When CoNi3Sn4 [R3] is calculated with PBE, the enthalpy of formation is -0.01 eV/atom. We ran PBEsol on cubic SnSi3C4 [P-43m, no. 215] (+0.5% uniaxial strain along [111]) (remark: without LO-TO splitting) and found that its highest Γ-point phonon frequency is 779 cm⁻¹. We ran LDA on cubic intermetallic PdAl [Pm-3m, no. 221] (on the lattice of PdCu) and found that its density of states N(E) averaged over approximately EF ± 0.2 eV is 0.292 states/eV per atom and its mean Fermi speed is 10.20 10⁵ m/s. When orthorhombic SnCs2Br2I4 [Imm2, no. 44] (-0.8% uniaxial strain along [001]) is calculated with LAK, the calculated direct gap Eg,dir is 0.920 eV. Measurements on SnCs2Br2I4 (alloy, Fm-3m) find an optical gap of 1.4 eV (film, UV-vis-NIR absorption edge). We ran LDA on WRu3 [Pmmm] and found that its lowest Γ-point phonon frequency excluding acoustic modes (imaginary reported as negative) is 88.43 cm⁻¹. When tetragonal HfGeO4 [P4/nbm, no. 125] is calculated with TASK (remark: doubtful), the hole eff. mass (directional harmonic avg.) is 2.079 m0. We ran r²SCAN on monoclinic Ga2Cd3SiO8 [Cm, no. 8] and found that its conduction-band effective mass is 0.24 m0. We ran CHGNet 0.3.0 (machine-learned potential) on SnWO5 [Pmm2] (remark: doubtful) and found that its bulk elastic modulus is 154 GPa.